Compound & Symmetry & Case & Theory & Result & measured \\
\hline
Cu2InGaTe4 & Amm2 & - & B1WC & calculated band gap 0.59 eV & Cu2InGaTe4 (alloy, I-42d): band gap 1.27 eV (film, optical absorption) \\
Al$_3$Cr$_4$ & I4/mmm & (001) plane strained biaxially by +1.6% & SCAN & density of states within about 0.2 eV of the Fermi level 0.780 states/eV per atom; largest spin moment on one atom 0.009 μB & - \\
InAlPt$_6$ & P4/mmm & ordered P4/mmm structure with 67% unlike-atom pairs & SG4 & calculated band gap 0.00 eV & - \\
C$_{28}$H$_{24}$N$_2$O$_4$S$_4$ & P-1 & at a pressure of 3 GPa & r2SCAN+D3(BJ) & mean electron effective mass 1.52 electron masses & - \\